Computed values

## TaWCo6 intermetallic (P-6m2), -1% (10-10) biaxial strain
GGA-PBE results
calculated energy gap: 0.00 eV

## Zn2SiO4 (I-42d), -3% biaxial strain in the (001) plane
HSE06@PBE results
calculated energy gap: 4.59 eV
lab value: unstrained Zn2SiO4 (willemite, R-3): band gap = 5.4 eV

## CsSnI3 (cesium tin iodide) (Pm-3m), fixed CsSnBr3 cell
r2SCAN+SOC results
calculated energy gap: 0.32 eV

## AuAlAsCl (R3m)
HSE results
calculated energy gap: 1.80 eV

## ordered W0.5Mo0.5O3 (Fm-3m)
rSCAN results
calculated energy gap: 0.39 eV

## Ta2O5 (tantalum oxide) (Cmmm), +3% (001) biaxial strain
SCAN results
calculated energy gap: 2.45 eV
lab value: unstrained Ta2O5 (Amm2): band gap = 4.0 eV (powder, diffuse reflectance)

## ReS2Se2W (P3m1)
LDA results
calculated energy gap: 0.00 eV

## Cl3In2Mn2N3 (P-6m2)
GGA-PBEsol results
calculated energy gap: 0.00 eV